{"compound": "O6 Sc1 Y3", "space_group": "R-3", "system": "at 16 GPa", "method": "PET-OMat-S (machine-learned potential)", "volume [Å³/atom]": 13.1}
{"compound": "B2 CoGa", "system": "-0.75% biaxial strain in the (111) plane", "method": "PET-OMat-S (machine-learned potential)", "volume [Å³/atom]": 11.9, "experiment": "unstrained CoGa (Pm-3m): volume 11.92 Å³/atom (diffraction)"}
{"compound": "Al2 Co3 Mn1", "space_group": "Cmmm", "system": "at 8 GPa", "method": "CHGNet 0.3.0 (machine-learned potential)", "volume [Å³/atom]": 11.1}
{"compound": "PbSn2ZnTe4", "space_group": "P4mm", "system": "at 4 GPa", "method": "r²SCAN", "volume [Å³/atom]": 28.7}
{"compound": "Ag1 I4 Li3", "space_group": "Pmm2", "method": "GGA-PBEsol", "volume [Å³/atom]": 32.1}
{"compound": "WFeIr2", "space_group": "P4/mmm", "method": "r²SCAN", "volume [Å³/atom]": 13.6}
{"compound": "Hf2 Ni2 Si6 V1 W1", "space_group": "Cm", "method": "GGA-PBEsol", "volume [Å³/atom]": 14.3}
{"compound": "Au6 La1 Si2", "space_group": "P4/mmm", "system": "+0.8% biaxial strain in the (001) plane", "method": "GGA-PBEsol", "volume [Å³/atom]": 18.2}
{"compound": "Cd2Mg8Se3STe6", "space_group": "Pm", "method": "GGA-PBEsol", "volume [Å³/atom]": 30.1}
{"compound": "Ga3Al5P7As", "space_group": "R3m", "method": "r²SCAN", "volume [Å³/atom]": 20.7}
{"compound": "Ge4 S1 Se2 Te1", "space_group": "P2/m", "system": "at 1.5 GPa", "method": "PET-OMAD-S (machine-learned potential)", "volume [Å³/atom]": 21.5}
{"compound": "Ba1 F6 Zr1", "space_group": "Fm-3m", "system": "-1.5% biaxial strain in the (110) plane", "method": "PET-OMAD-S (machine-learned potential)", "volume [Å³/atom]": 23.8, "experiment": "unstrained Ba1 F6 Zr1 (Cmme): volume 15.02 Å³/atom (293 K, diffraction)"}
{"compound": "As2 Ta1", "space_group": "C2/m", "system": "-2% biaxial strain in the (001) plane", "method": "GGA-PBEsol", "volume [Å³/atom]": 17.2}
{"compound": "Hf4InC2Sb", "space_group": "P-6m2", "system": "at 5 GPa", "method": "GGA-PBEsol", "volume [Å³/atom]": 16.6}
{"compound": "S5 Se2 Te1 Ti4", "space_group": "P3m1", "method": "rev-vdW-DF2", "volume [Å³/atom]": 20.7}
{"compound": "Co5 Ni3 Pt2", "space_group": "P3m1", "method": "r²SCAN", "volume [Å³/atom]": 11.9}
{"compound": "Pt7 W1", "space_group": "I4/mmm", "method": "r²SCAN", "volume [Å³/atom]": 15.4}
{"compound": "Pb2 S1 Sn4 Te5", "space_group": "P3m1", "method": "GGA-PBEsol", "volume [Å³/atom]": 30.5}
{"compound": "Ba2 Br2 Fe2 O1 Se2", "space_group": "I4/mmm", "method": "r²SCAN", "volume [Å³/atom]": 23.5}
{"compound": "Al2 Nd1 Ni1", "space_group": "Cmcm", "system": "+2% uniaxial strain along [001]", "method": "GGA-PBEsol", "volume [Å³/atom]": 18.4}
{"compound": "KCO₂H", "space_group": "Cmcm", "system": "+1% biaxial strain in the (100) plane", "method": "GGA-PBEsol", "volume [Å³/atom]": 13.8}
{"compound": "In1 O3 Sc1", "space_group": "P2/m", "method": "r²SCAN", "volume [Å³/atom]": 19.9}
{"compound": "Ni2PbGa2", "space_group": "P63/mmc", "method": "MACE-MPA-0 (machine-learned potential)", "volume [Å³/atom]": 17.6}
{"compound": "Co9 Fe1 Pd2", "space_group": "P3m1", "method": "EAM (force field)", "volume [Å³/atom]": 11.9}
{"compound": "Mg2Sn3ZnO6", "space_group": "Pm", "method": "r2SCAN+rVV10", "volume [Å³/atom]": 15.4}
{"compound": "Cr2 N1", "space_group": "P4₂/mnm", "method": "r²SCAN", "volume [Å³/atom]": 9.6, "experiment": "Cr2 N1 (P-31m): volume 9.97 Å³/atom (diffraction)"}
{"compound": "Hf4 In1 Ru5", "space_group": "P4/mmm", "method": "r²SCAN", "volume [Å³/atom]": 16.8}
{"compound": "ZrIr2Pd", "space_group": "P4/mmm", "method": "OFR2", "volume [Å³/atom]": 15.4}
{"compound": "Nb15 Ti1", "space_group": "Pm-3m", "method": "GGA-PBEsol", "volume [Å³/atom]": 17.4}
{"compound": "Ag2 S4 Sn1 Sr1", "space_group": "I222", "method": "BLYP", "volume [Å³/atom]": 27.7}
{"compound": "Al1 Ga1 S2 Te1", "space_group": "Pmm2", "method": "GGA-PBEsol", "volume [Å³/atom]": 25.2}
{"compound": "Ba6 Mg1 O2 Pb1", "space_group": "Fm-3m", "system": "+2% biaxial strain in the (001) plane", "method": "PET-MAD-S 1.6 (machine-learned potential)", "volume [Å³/atom]": 34.4}